Computed values

LiNbS3 (space group R3c) | DFT (PBEsol) | lowest optical phonon at the zone centre (negative if imaginary): 36.16 cm⁻¹
Cu2NI (space group I-4m2) | DFT (PBE) | lowest optical phonon at the zone centre (negative if imaginary): 18.65 cm⁻¹
CdHgZnTe3 (space group Imm2) | SevenNet-l3i5 (machine-learned potential) | lowest optical phonon at the zone centre (negative if imaginary): 27.35 cm⁻¹
LiLaCdSb2 (space group Pmmm, no. 47) | PET-OMat-S (machine-learned potential) | lowest optical phonon at the zone centre (negative if imaginary): 22.00 cm⁻¹
NbSe2, 2D sheet, -0.75% equibiaxial in-plane strain | DFT (PBE) | lowest optical phonon at the zone centre (negative if imaginary): 125.8 cm⁻¹
MoSTe (space group R3m, no. 160), under uniaxial strain of +2% in the [1-100] direction, other dimensions fixed | rVV10 | lowest optical phonon at the zone centre (negative if imaginary): 151.2 cm⁻¹
Sn2ZrTiO6 (space group P4mm, no. 99) | DFT-LDA | lowest optical phonon at the zone centre (negative if imaginary): -77.91 cm⁻¹
TiMo (space group Cmmm, no. 65), under uniaxial strain of +1% in the [010] direction, other dimensions fixed | DFT (PBE) | lowest optical phonon at the zone centre (negative if imaginary): 163.9 cm⁻¹
Cs2PtBr6 (space group Fm-3m) | DFT (PBE) | lowest optical phonon at the zone centre (negative if imaginary): 31.28 cm⁻¹ | mean electronic relative permittivity: 3.497 | long-wavelength refractive index (mean over directions): 1.870 | birefringence (extraordinary less ordinary index): 0.000 [measured: refractive index 1.972 (powder, at 589 nm, grain immersion in white light)]
RbZn2BO3Br2 (space group R32) | AM05 | lowest optical phonon at the zone centre (negative if imaginary): 32.27 cm⁻¹
SnBi (space group I-4m2, no. 119), +2.4% isotropic strain within the (100) plane | r2SCAN meta-GGA | lowest optical phonon at the zone centre (negative if imaginary): 44.10 cm⁻¹
In2GaAs3 (space group Imm2) | DFT (PBE) | lowest optical phonon at the zone centre (negative if imaginary): 52.47 cm⁻¹